rock-salt InTe: theory against experiment

Volume. Calculations give 31.06 Å³/atom with DFT-PBE, 30.09 Å³/atom with r2SCANh, 29.33 Å³/atom with WC, 30.11 Å³/atom with DFT-HSE06, 29.2 Å³/atom with DFT-PBEsol, 28.17 Å³/atom with DFT (LDA), 29.63 Å³/atom with N12, 31.09 Å³/atom with SevenNet-l3i5 (machine-learned potential), 29.77 Å³/atom with r2SCAN+D3(BJ)-ATM+SOC, 30.04 Å³/atom with PBE0, 29.93 Å³/atom with SCAN, 30.22 Å³/atom with DFT-r2SCAN, 29.8 Å³/atom with r2SCAN0 and 30.35 Å³/atom with rev-vdW-DF2. Experiment gives 29.22 Å³/atom (diffraction).

Bulk modulus. Calculations give 40.12 GPa with DFT-PBE, 46.18 GPa with DFT-r2SCAN, 35.85 GPa with MACE-MPA-0 (machine-learned potential), 54.3 GPa with DFT (LDA), 43.14 GPa with rev-vdW-DF2, 34.97 GPa with BEEF-vdW, 45.32 GPa with PET-OMAD-S (machine-learned potential), 49 GPa with r2SCAN+rVV10, 47.51 GPa with PET-OMat-S (machine-learned potential), 48.23 GPa with r2SCAN+D3(BJ)-ATM+SOC, 43.87 GPa with PBE+D3, 40.38 GPa with PET-MAD-S 1.6 (machine-learned potential), 48.99 GPa with r2SCAN+D3(BJ) and 49 GPa with DFT-PBEsol. Experiment gives 69.7 GPa (6-coordinate).

Lattice constant a. Calculations give 6.35 Å with rVV10, 6.078 Å with DFT (LDA), 6.186 Å with PBE+D3, 6.222 Å with DFT-HSE06, 6.217 Å with PBE0, 6.391 Å with LAK, 6.23 Å with DFT-r2SCAN, 6.188 Å with r2SCAN+D3, 6.24 Å with rev-vdW-DF2, 6.495 Å with BLYP, 6.159 Å with DFT-PBEsol, 6.229 Å with optB86b-vdW, 6.287 Å with optB88-vdW and 6.287 Å with DFT-PBE. Experiment gives 6.154 Å (NaCl type, metastable, retained from high pressure, X-ray powder diffraction), 6.177 Å (298 K), 6.16 Å (diffraction) and 6.18 Å (cubic rocksalt, 300 K, powder X-ray diffraction).

Superconducting temperature. Calculations give 1.8 K with PBEsol+SOC, 3.3 K with isotropic Eliashberg theory in r2SCAN, 3.6 K with r2SCAN, by Allen and Dynes formula, 2.1 K with PBEsol+SOC, by Allen and Dynes formula, 3.5 K with r2SCAN, by McMillan's formula, 2 K with PBEsol+SOC, by McMillan's formula, 1.7 K with anisotropic Eliashberg theory in PBEsol, 3.3 K with DFT-r2SCAN, 1.7 K with isotropic Eliashberg theory in PBEsol and 3.4 K with anisotropic Eliashberg theory in r2SCAN. Experiment gives 3.5 K (NaCl type, metastable, retained from high pressure, approximate).

Electron-phonon coupling. Calculations give 0.64 with PBEsol+SOC, 0.81 with Eliashberg theory (on r2SCAN's linear response, with PBEsol's spin-orbit correction), 0.8 with DFT-r2SCAN, 0.63 with linear response in PBEsol, 0.632 with DFT-PBEsol and 0.79 with linear response in r2SCAN. Experiment gives 0.78 (polycrystal, by McMillan's formula, McMillan equation from Tc and calorimetric Debye temperature) and 0.63 (cubic rocksalt, by McMillan's formula, specific heat with McMillan formula).